First-principles data

In the lab, unstrained ZnSe (zincblende, F-43m) shows a highest zone-centre phonon of 207 cm⁻¹ (Raman scattering). At the GGA-PBEsol level, zinc-blende ZnSe in F-43m (+2% biaxial strain in the (001) plane) (remark: without LO-TO splitting) shows a highest zone-center phonon of 204 cm-1.
According to r2SCAN+rVV10, TaPb2YO6 in Amm2, No. 38 (remark: without LO-TO splitting) has a highest zone-center phonon of 796 cm-1.